DFT results

## BN (boron nitride) (space group No. 187)
vdW-DF results
lowest q = 0 optical phonon frequency ν_opt (minus sign if imaginary): 45.47 cm-1

## Ti3HfCN3 (space group No. 38), +2.25% biaxial strain in the (100) plane, other dimensions held
DFT (PBE) results
nearest-neighbor distance averaged over all atoms: 2.179 Å
minimum first-shell distance around N: 2.185 Å
maximum first-shell N–neighbour separation r_max: 2.295 Å

## Sn2HfS5Se (space group No. 156)
DFT-LDA results
remark: doubtful: it includes the strain energy of another functional's geometry
formation energy: -0.9 eV/atom

## TaCoCu (space group No. 63)
DFT (PBEsol) results
volume per atom: 13 Å³/atom

## SrSc2TiO6 (space group No. 155)
DFT (PBEsol) results
ρ_calc: 4.283 g/cm^3
nearest-neighbor distance averaged over all atoms: 1.961 Å
a: 5.541 Å
lattice parameter c: 14.06 Å
⟨d⟩ from the Ti site to its 3 NNs: 1.832 Å

## 21R-carborundum, +0.8% biaxial strain in the (0001) plane
PET-MAD-S 1.6 (machine-learned potential) results
E_strained − E_unstrained: 2.266 meV/atom
average in-plane stress (σ_xx + σ_yy)/2 (tensile > 0): 4.295 GPa

## Cu2SiPAs (space group No. 99)
DFT-LDA results
remark: doubtful
mean density of states in a window of roughly ±0.2 eV centred on E_F: 0.315 states/eV per atom

## AlBP2 (space group No. 12), +2% uniaxial strain along [010]
rev-vdW-DF2 results
a: 24.02 Å
cell parameter along the b axis: 3.446 Å
lattice parameter c: 6.009 Å
ρ_calc: 2.701 g/cm^3
nearest-neighbor distance averaged over all atoms: 2.043 Å
minimum first-shell distance around B: 1.765 Å

## La2RuAlO6 (space group Fm-3m)
DFT (PBEsol) results
remark: doubtful
largest single-site spin moment (m_max): 0.440 Bohr magnetons

## Ge (germanium)
PBE0 results
calculated bandgap energy: 0.8 eV

## MnSiN2 (manganese silicon nitride) (space group No. 33), +1% biaxial strain in the (010) plane
RPBE results
largest single-site spin moment (m_max): 3.714 Bohr magnetons

## ordered Sn0.5Ge0.5Se2 (space group No. 82), +0.75% biaxial strain in the (001) plane
DFT (PBE) results
lowest q = 0 optical phonon frequency ν_opt (minus sign if imaginary): 40.72 cm-1
mean electronic dielectric constant ε_∞: 6.903
orientationally averaged refractive index in the long-wavelength limit: 2.627

## PdNi3Si4 (space group Pm)
GFN1-xTB (tight binding) results
remark: doubtful: it relaxed to a cell whose proportions differ from the given one's by over 8%
lowest q = 0 optical phonon frequency ν_opt (minus sign if imaginary): 72.35 cm-1

## θ-dinickel silicide (space group No. 194)
DFT (PBE) results
formation energy: -0.5 eV/atom
expt.: Ni2Si (anti-PbCl2 type, low-temperature form, Pnma): formation enthalpy = -132 kJ/mol, or -0.455 eV/atom (298 K)

## ScF3 (space group Fm-3m)
PET-OMAD-S (machine-learned potential) results
lowest q = 0 optical phonon frequency ν_opt (minus sign if imaginary): -203.4 cm-1

## CdHgSTe (space group R3m)
r2SCAN meta-GGA results
lowest q = 0 optical phonon frequency ν_opt (minus sign if imaginary): 20.83 cm-1

## GeBi2Te4, two-dimensional (2D) nanosheet, +1% biaxial strain in its plane
DFT (PBE) results
remark: doubtful
ionization potential: 5.3 eV

## Sc4In3N7 (space group No. 12), +1% uniaxial strain along [010]
DFT (PBE) results
volume per atom: 12 Å³/atom

## MgZnO2 (space group Ima2)
SevenNet-l3i5 (machine-learned potential) results
total energy with respect to the Cmmm-ordered phase: -2.186 meV/atom

## CoNi3Ge2O8 (space group No. 26)
PBE+U results
magnetic moment: 0.0 μB/atom

## ordered KTa0.5Nb0.5O3 (space group No. 160)
RPBE results
average electron effective mass: 0.79 m₀

## monoclinic disodium carbonate, +2.4% biaxial strain in the (100) plane
HSE06@PBE results
calculated bandgap energy: 5.5 eV

## SnPtSe4 (space group No. 11)
r2SCAN meta-GGA results
remark: doubtful: it includes the strain energy of another functional's geometry
formation energy: -0.4 eV/atom

## GeTiO3 (space group Amm2)
DFT (PBEsol) results
remark: without LO-TO splitting
highest phonon wavenumber at q = 0 (without LO–TO splitting): 674 cm-1

## cubic perovskite lanthanum aluminium oxide
LDA+U results
volume per atom: 11 Å³/atom
expt.: volume = 11.08 Å³/atom (diffraction)

## PbI2, sheet
DFT (PBE) results
calculated minimum direct band gap: 2.841 eV

## Mg7Li (space group P-6m2)
vdW-DF-C09 results
mean density of states in a window of roughly ±0.2 eV centred on E_F: 0.385 states/eV per atom

## ordered Ta0.5Nb0.5Ru (space group No. 99), at 2 GPa
DFT (PBEsol) results
a: 3.022 Å
lattice parameter c: 27.07 Å
ρ_calc: 12.79 g/cm^3
nearest-neighbor distance averaged over all atoms: 2.682 Å
minimum first-shell distance around Ta: 2.634 Å
maximum first-shell Ta–neighbour separation r_max: 3.389 Å

## Ti5NbC3N3 (space group No. 156), -3% uniaxial strain along [1-100]
DFT (PBE) results
volume per atom: 10 Å³/atom

## ZrSiTe (zirconium silicon telluride) (space group No. 129)
PBE+D3(BJ) results
bulk modulus B_0: 88 GPa
expt.: bulk modulus = 40.9 GPa (single crystal, high-pressure single-crystal X-ray diffraction)

## Ge2Ga2Se5 (space group No. 164)
rev-vdW-DF2 results
volume per atom: 22 Å³/atom

## SrSe2 (space group I4/mcm)
DFT (PBEsol) results
lowest q = 0 optical phonon frequency ν_opt (minus sign if imaginary): -34.10 cm-1
mean electronic dielectric constant ε_∞: 7.621
orientationally averaged refractive index in the long-wavelength limit: 2.761